We ran HSE06 on the indium gallium aluminum nitride In2GaAlN4 (No. 82) and found that its calculated band gap is 2.08 eV.

When YRu2P2 (I4/mmm) (-1% uniaxial strain along [001]) is calculated with r²SCAN+SOC, the calculated band gap is 0.00 eV.

We ran PBE on the copper tin sulfide Cu2SnS3 (No. 9) (+2.4% (001) biaxial strain) and found that its calculated band gap is 0.00 eV.

We ran LDA on CuPt-ordered Ga0.5Al0.5As and found that its calculated band gap is 0.47 eV.

We ran PBEsol on Ba2ZrTiO6 (P4/mmm) (-0.8% biaxial strain in the (100) plane) and found that its calculated band gap is 2.26 eV. Experiment gives unstrained Ba2ZrTiO6 (alloy, Pm-3m) a band gap of 3.3 eV (diffuse reflectance).

When 2H-GaAs is calculated with HSE06, the calculated band gap is 1.32 eV. Measurements on GaAs (F-43m) find a band gap of 1.4 eV (300 K).

We ran PBEsol on Al3Ti2N3O4 (I-4m2) and found that its calculated band gap is 0.00 eV.

When ZrSi3O8 (No. 143) (cell parameters taken from TiSi3O8) is calculated with HSE06, the calculated band gap is 6.85 eV.

We ran HSE06@PBE on InAl2PAs2 (Imm2) (-1.2% biaxial strain in the (010) plane) and found that its calculated band gap is 2.06 eV.

When Au2S3 (Fdd2) is calculated with WC (remark: doubtful: the gap is so narrow that the bands may be crossed or inverted), the calculated band gap is 0.04 eV.

We ran HSE06@PBE on rhombohedral WS2 (ε_biax = -2.25% in the (0001) plane, all other strains zero) and found that its calculated band gap is 1.34 eV. In experiments on unstrained WS2 (3R, R3m), the optical gap is 2.07 eV.

We ran HSE06 on a sheet of MnBiSbTe4 (+1.2% biaxial strain in its plane) and found that its calculated band gap is 1.05 eV.